First-principles data

formula  symmetry  method  remark  result  measured
BaP$_{3}$  #14  HSE06  -  a-axis lattice constant 6.527 Å; length of lattice vector b 7.832 Å; c-axis lattice parameter 8.178 Å; ρ 3.789 g/cm³; average distance from each atom to its closest neighbor 2.449 Å; β (conventional cell) 105.1 deg  a = 6.486, b = 7.71, c = 8.172 Å (on the paper's own axes)
IrTiLiSi  #216  r²SCAN  -  a-axis lattice constant 5.955 Å; ρ 8.651 g/cm³; average distance from each atom to its closest neighbor 2.579 Å; mean bond length at the Si site for 8-fold coordination 2.579 Å  -
VNb$_{3}$C$_{2}$N$_{2}$  #166  PET-OMat-S (machine-learned potential)  without LO-TO splitting  highest-frequency Γ mode without LO–TO splitting 617 cm⁻¹  -
ZnAuHfMg  #216  HSE06  -  lowest ω$_{opt}$(Γ) (< 0 if imaginary) 95.57 cm⁻¹  -
ZnCdS$_{2}$  #160  SG4  -  volume 21.9 Å^3/atom  -
Na$_{3}$O$_{4}$F  #139  HSE06  -  computed band gap 0.00 eV  -
PbGe$_{3}$Se$_{2}$Te$_{2}$  #8  SG4  -  E$_{f}$ -0.22 eV/atom  -
TaNbMoRh  F-43m  PBEsol  -  electrical resistivity at 300 K 36.8 uOhm cm  -